{"compound": "hexagonal perovskite Ta4Ba5O15", "system": "-0.8% [1-100] uniaxial strain", "method": "HSE06", "calculated electronic band gap [eV]": 4.7, "experimental value": "unstrained Ta4Ba5O15 (P-3m1): band gap 3.98 eV (powder, UV-vis diffuse reflectance)"}
{"compound": "CuNb2CS2", "space_group": "P3m1", "system": "at p = 7.5 GPa", "method": "r2SCAN", "unit-cell edge length a [Å]": 3.308, "lattice parameter c [Å]": 8.914, "crystallographic density D_x [g/cm³]": 6.396, "mean distance to the closest neighbouring atom [Å]": 2.196, "shortest center-to-vertex distance in the C coordination polyhedron [Å]": 2.203, "first-shell C bond distance (max.) [Å]": 2.222}
{"compound": "Al4In4NAs7", "space_group": "R3m", "system": "at p = 3 GPa", "method": "PBEsol", "calculated electronic band gap [eV]": 0.0}
{"compound": "LaPd4Al3", "space_group": "R-3m", "method": "PET-OMat-S (machine-learned potential)", "arithmetic mean of the Voigt and Reuss shear moduli [GPa]": 37.41, "Hill-averaged Young's modulus [GPa]": 99.96, "elastic constant C11 [GPa]": 171.6, "elastic constant C12 [GPa]": 89.60, "elastic constant C13 [GPa]": 67.08, "elastic constant C33 [GPa]": 136.9}
{"compound": "AlIn3P2Sb2", "space_group": "P3m1", "system": "lattice parameters set to Ga3AlP2Sb2 values", "method": "r2SCAN+SOC", "density of electronic states g(E) within roughly 0.2 eV on either side of the Fermi level [states/eV per atom]": 0.088}
{"compound": "InCu3Au2", "space_group": "P-62m", "method": "PBEsol", "remark": "without LO-TO splitting", "highest Γ-point phonon frequency [cm⁻¹]": 209}
{"compound": "Nb4Ta2CN2", "space_group": "C2", "method": "r2SCAN+SOC", "cell volume per atom [Å3/atom]": 14}
{"compound": "CdLa2VO6", "space_group": "R-3", "system": "on the lattice of MgLa2VO6", "method": "r2SCAN", "remark": "without LO-TO splitting", "highest Γ-point phonon frequency [cm⁻¹]": 805}
{"compound": "NaBrF2", "space_group": "P63/mmc", "method": "PBEsol", "remark": "without LO-TO splitting", "highest Γ-point phonon frequency [cm⁻¹]": 520}
{"compound": "β-trisilicon tetranitride", "system": "strained +2.25% in shear between [0001] and [1-100]", "method": "HSE06+BSE", "binding energy of the lowest zero-momentum exciton [eV]": 0.440, "index of refraction at 589 nm (excitons included)": 2.058, "experimental value": "unstrained Si3N4 (β, P63/m): refractive index 2.05 (at 589 nm, in the basal plane); unstrained Si3N4 (γ, spinel, Fd-3m): exciton binding energy 0.65 eV (approximate)"}
{"compound": "Ca4AsSbO", "space_group": "I4mm", "system": "(100) biaxial strain, ε = +1.6%", "method": "LDA", "cell volume per atom [Å3/atom]": 23}
{"compound": "W2GaC", "space_group": "P63/mmc", "system": "at 3 GPa", "method": "PBEsol", "density of electronic states g(E) within roughly 0.2 eV on either side of the Fermi level [states/eV per atom]": 0.522}
{"compound": "Zr3As", "space_group": "Pm-3n", "method": "optPBE-vdW", "frequency of the lowest Γ-point optical mode (negative values denote imaginary frequencies) [cm⁻¹]": 72.40}
{"compound": "zinc-blende SiGe", "space_group": "F-43m", "system": "+2.4% shear strain between [001] and [110]", "method": "r2SCAN", "calculated minimum direct band gap [eV]": 1.930}
{"compound": "MgCdSSe", "space_group": "P3m1", "method": "r2SCAN", "frequency of the lowest Γ-point optical mode (negative values denote imaginary frequencies) [cm⁻¹]": 27.03, "one-third of the trace of the high-frequency dielectric tensor": 4.783, "directionally averaged long-wavelength refractive index": 2.187, "double refraction (n_e − n_o)": 0.016}
{"compound": "alpha-copper indium selenide", "method": "PET-OMat-S (machine-learned potential)", "cell volume per atom [Å3/atom]": 25, "experimental value": "volume 24.24 Å³/atom (diffraction)"}